DFT results

Crystal	Symmetry	System	Theory	Remark	Result	experimental value
GaAlO3	R3c	(0001) in-plane biaxial strain of +1%	DFT (PBE)	-	CBM effective mass 0.34 m0	-
NiCuSn2	P-3m1	on the lattice of AuCuSn2	WC	-	density of states within about 0.4 eV of the Fermi energy 0.509 states/eV per atom	-
Fe7Ru	P-6m2	at 16 GPa	PET-OMat-S (machine-learned potential)	-	volume per atom 10 Å^3/atom	-
KScTi2O6	Pmm2	-	LAK	-	calculated band gap Eg 3.6 eV	-
RbB3C5	Amm2	-	r2SCAN meta-GGA	-	calculated band gap Eg 0.0 eV	-
Ga4N3P	P3m1	(10-10) in-plane biaxial strain of -4.5%	GFN1-xTB (tight binding)	-	volume per atom 15 Å^3/atom	-
ordered In0.25Ga0.75N	P3m1	uniaxial strain ε = -0.8% along [0001]	DFT-LDA	-	calculated min. direct gap 0.468 eV	In0.25Ga0.75N (alloy, wurtzite, P63mc): band gap = 2.71 eV (film, spectroscopic ellipsometry)
γ′-Ni3Al	-	-	optB88-vdW	-	magnetic moment 0.2 Bohr magnetons per atom	saturation moment per atom = 0.0575 μB (L12)
La2FeAlO6	R-3	(0001) in-plane biaxial strain of +0.8%	DFT (PBEsol)	doubtful: the cell may not be fully relaxed	volume per atom 11 Å^3/atom	-
V2Ni	Fm-3m	-	MEAM (force field)	without LO-TO splitting	top zone-centre optical mode 299 cm-1	-
Li2FeCoO4	C2/m	-	PET-OMat-S (machine-learned potential)	-	K0 115 GPa	-
Sn3CdMgSe5	Cm	-	DFT (PBE)	-	volume per atom 26 Å^3/atom	-
ordered AlP0.2As0.8	R3m	-	PET-MAD-S 1.6 (machine-learned potential)	-	softest optical mode frequency at q = 0 (negative if unstable) 53.63 cm-1	-
ordered Hf0.5Zr0.5Sn0.5Ge0.5O4	I-4	-	DFT (PBEsol)	-	E_form -2.7 eV per atom	-
CaMgNb2P4	P4/mmm	on the lattice of CaMgTi2P4	DFT (PBE)	-	K0 110 GPa	-
Mn3NiN	P-4m2	-	MACE-MPA-0 (machine-learned potential)	doubtful	volume per atom 11 Å^3/atom	Mn3NiN (Pm-3m): volume = 11.74 Å³/atom (diffraction)